TiNi$_{2}$Si$_{6}$ (space group Immm, #71); MACE-MPA-0 (machine-learned potential); mean atomic volume 14.1 A^3/atom
LaTaN$_{2}$O (space group Fmmm, #69); HSE03; calculated smallest direct gap 1.446 eV; vs measured: LaTaN2O (alloy, Imma): band gap 2.0 eV (optical measurement)